Calculated properties

Tl3Bi (R-3m, no. 166); r2SCAN meta-GGA; volume 30.9 Å³ per atom
WO2I2 (tungsten dioxydiiodide) (I4/mmm, no. 139); optB86b-vdW; volume 24.6 Å³ per atom
hexagonal strontium aluminate (P63, no. 173); r2SCAN meta-GGA; volume 13.7 Å³ per atom; vs lab value: volume = 13.96 Å³/atom (diffraction)
RuPtP (F-43m, no. 216); r2SCAN meta-GGA; volume 14.4 Å³ per atom
RbZrS2 (P63/mmc); r2SCAN meta-GGA; volume 23.7 Å³ per atom
K2ZnBr4 (potassium tetrabromozincate) (P21, no. 4); r²SCAN+rVV10; volume 32.0 Å³ per atom; vs lab value: volume = 32.63 Å³/atom (144 K, diffraction)
W2MoTc (Fm-3m, no. 225); r2SCAN meta-GGA; volume 15.4 Å³ per atom
Ca8Pd7 (Pm-3m); r2SCAN meta-GGA; volume 23.0 Å³ per atom